Computed values

Calculations on tetragonal Cs₂PdH₄ (P4₂/mnm) (+1.2% uniaxial deformation along [001]) with r²SCAN yield an a of 6.182 Å, a unit-cell edge length c of 9.030 Å, a crystallographic density Dx of 3.621 g/cm³, an avg. NN distance rNN of 2.078 Å, a min. H–1NN distance of 1.648 Å and a longest H–neighbour distance in the first coordination sphere of 1.650 Å.
With HSE, we obtain for tetragonal YRh₂NiB (P4/mmm) (+1% uniaxial deformation along [100]) a frequency of the lowest Γ-point optical mode (negative values denote imaginary frequencies) of 104.2 cm-1.
With GW (G₀W₀@HSE06), we obtain for 3R-ScCuO₂ a calculated energy band gap of 3.86 eV. In the lab, it shows an optical gap of 3.88 eV (3-layer polytype, powder, UV-vis absorption spectra).
With GAM, we obtain for rhombohedral In₂Al₅P₄As₃ (R3m) a calculated energy band gap of 1.11 eV.
Calculations on cubic SrGeF₆ (Fm3̄m) (+2.4% biaxial strain parallel to (111)) with HSE yield an atomic volume of 18.9 Å³ per atom.
With r²SCAN+rVV10, we obtain for trigonal HfZrNbTe₆ (P3m1) (remark: without LO-TO splitting) a highest phonon wavenumber at q = 0 (without LO–TO splitting) of 238 cm-1.
Calculations on trigonal NiRhAl₂ (P3m1) with r²SCAN yield an e-ph resistivity at 300 K (I ∥ c) of 29.34 uOhm cm and an electron mean free path at 300 K of 6.954 nm.
Calculations on trigonal Li₂RhO₂F (P3̄m1) with r²SCAN yield a formation enthalpy of -1.99 eV/atom.
Calculations on cubic ordered Ba₀.₅Sr₀.₅FeS₃ (Fm3̄m) with HSE (remark: doubtful) yield a formation enthalpy of -0.96 eV/atom.
Calculations on trigonal ScGaWO₆ (P3̄1c) with MACE-MPA-0+D3(BJ) (machine-learned potential) yield an atomic volume of 11.1 Å³ per atom.
With HSE, we obtain for tetragonal PdPtB₂ (I4̄m2) (at 4.5 GPa) a N(E) within ~0.2 eV of EF of 0.114 states/eV per atom.
Calculations on Hf2ZrVN2 (Pm) (on the lattice of Hf2TiVN2) with HSE yield a calculated energy band gap of 0.00 eV.